First-principles data

## orthorhombic CuGeO3 (Pmma, no. 51)
GGA-PBEsol results
remark: of the electrons alone, at long wavelengths
refractive index: 2.46
Δn: 0.945

## Cr2O12S3 (R-3, no. 148)
PET-OMATPES (a learned potential that was trained on r²SCAN), at its own relaxed structure and not DFT's results
formation energy: -1.73 eV/atom
measured: formation enthalpy -695.7 kcal/mol (298 K)

## olivine FeLiO4P
vdW-DF-cx results
remark: in its own antiferromagnetic order
total magnetic moment per atom: 0.00 Bohr magnetons per atom
measured: saturation moment per atom 0.6286 μB (orthorhombic olivine, single crystal, in a saturating field, 5 K, pulsed-field magnetization)

## Cs2Ag2TiS4 (cesium silver titanium sulfide) (P4_2/mcm, no. 132)
revTPSS results
a-axis length: 6.022 angstrom
lattice constant c: 13.771 angstrom
measured: a = 6.024, c = 13.566 Å (153 K, X-ray diffraction)

## monazite CeO4P
revPBE+D3 results
elastic modulus C33: 172 GPa
elastic modulus C44: 48.7 GPa
elastic modulus C66: 43.0 GPa

## skutterudite CoAs3 (Im-3)
GGA-PBE results
a-axis length: 8.264 angstrom
measured: a = 8.204 Å

## RbFeMo2O8 (rubidium iron molybdenum oxide) (P-3m1, no. 164)
r²SCAN results
volume per atom: 17.5 Å3/atom

## DyNiSb (dysprosium nickel antimonide) (F-43m, no. 216)
vdW-DF2 results
volume per atom: 23.2 Å3/atom
measured: volume 20.92 Å³/atom (diffraction)